Computed values

| compound | symmetry | case | theory | calculated smallest direct gap [eV] | experiment |
|---|---|---|---|---|---|
| CaCd2P2 | P-3m1 | +2% biaxial strain in the (0001) plane | HSE06@PBE | 1.411 | unstrained CaCd2P2 (P-3m1): band gap = 1.58 eV (powder, photoluminescence) |